DFT results

r²SCAN run on CuGePTe [R3m] (remark: without LO-TO splitting) finished: highest Γ-point phonon frequency = 348 cm^-1
PBEsol run on cubic antiperovskite Sr₃GeO [Pm3̄m], on the lattice of Sr3SnO (remark: without LO-TO splitting) finished: highest Γ-point phonon frequency = 247 cm^-1
r²SCAN run on MgCdZnS₃ [R3m] (remark: without LO-TO splitting) finished: highest Γ-point phonon frequency = 365 cm^-1
r²SCAN run on L12 PtCu₃, +2.4% biaxial strain in the (001) plane (remark: without LO-TO splitting) finished: highest Γ-point phonon frequency = 233 cm^-1
LDA run on CsAgSnCl₆ [P312] (remark: without LO-TO splitting) finished: highest Γ-point phonon frequency = 289 cm^-1
HSE06+D3 run on Mg₂Al₂S₂Se₃ [P3̄m1], -3% uniaxial strain along [1-100] (remark: without LO-TO splitting) finished: highest Γ-point phonon frequency = 587 cm^-1
SevenNet-0 (machine-learned potential) run on Ba2IrCu [R3m] (remark: without LO-TO splitting) finished: highest Γ-point phonon frequency = 170 cm^-1
HSE06 run on Ag₂CdSiSe₃Te [Cm], +1.5% biaxial strain in the (100) plane (remark: without LO-TO splitting) finished: highest Γ-point phonon frequency = 401 cm^-1
r²SCAN run on HfMnRu2 [P4/mmm], on the lattice of NbMnRu2 (remark: without LO-TO splitting) finished: highest Γ-point phonon frequency = 258 cm^-1
r²SCAN+rVV10 run on Sn₂PtS₃Se₃ [Cm], +2% biaxial strain in the (001) plane (remark: without LO-TO splitting) finished: highest Γ-point phonon frequency = 321 cm^-1
HSE06 run on LuInSe₂ [R3m] (remark: without LO-TO splitting) finished: highest Γ-point phonon frequency = 166 cm^-1
PBEsol run on AgAsF₄ [P4/mmm] (remark: without LO-TO splitting) finished: highest Γ-point phonon frequency = 398 cm^-1
HSE06 run on Ti₃TaSn₂ [P3̄m1] (remark: without LO-TO splitting) finished: highest Γ-point phonon frequency = 279 cm^-1
PBEsol run on Hf₅Ga₂C₃ [R3̄m], at 4 GPa (remark: without LO-TO splitting) finished: highest Γ-point phonon frequency = 641 cm^-1
PBEsol run on Cd₃Zn₃S₂Te₄ [P3m1], +2.25% shear strain between [1-100] and [0001] (remark: without LO-TO splitting) finished: highest Γ-point phonon frequency = 307 cm^-1
r²SCAN+D3(BJ) run on Pt5S3Se5Te2 [P3m1], -2% biaxial strain in the (0001) plane (remark: without LO-TO splitting) finished: highest Γ-point phonon frequency = 320 cm^-1
r²SCAN run on α-MoB, +0.8% biaxial strain in the (100) plane (remark: without LO-TO splitting) finished: highest Γ-point phonon frequency = 674 cm^-1
r²SCAN run on Ti₃S [R3̄c] (remark: without LO-TO splitting) finished: highest Γ-point phonon frequency = 493 cm^-1
PBEsol run on Al2PSb [R3m], -1.5% biaxial strain in the (10-10) plane (remark: without LO-TO splitting) finished: highest Γ-point phonon frequency = 427 cm^-1
HSE06 run on SiC [P3m1] (remark: without LO-TO splitting) finished: highest Γ-point phonon frequency = 958 cm^-1; vs experiment: SiC (3-layer polytype, F-43m): highest zone-centre phonon 795 cm⁻¹ (Raman)
PET-OMAD-S (machine-learned potential) run on AuAg [R3̄m] (remark: without LO-TO splitting) finished: highest Γ-point phonon frequency = 167 cm^-1
MACE-MPA-0 (machine-learned potential) run on LiRuF₆ [P312] (remark: without LO-TO splitting) finished: highest Γ-point phonon frequency = 619 cm^-1
HSE06 run on VPd₂Au [P4/mmm] (remark: without LO-TO splitting) finished: highest Γ-point phonon frequency = 266 cm^-1
r²SCAN run on CdIr2Sn2 [P-3m1], +2% biaxial strain in the (0001) plane (remark: without LO-TO splitting) finished: highest Γ-point phonon frequency = 200 cm^-1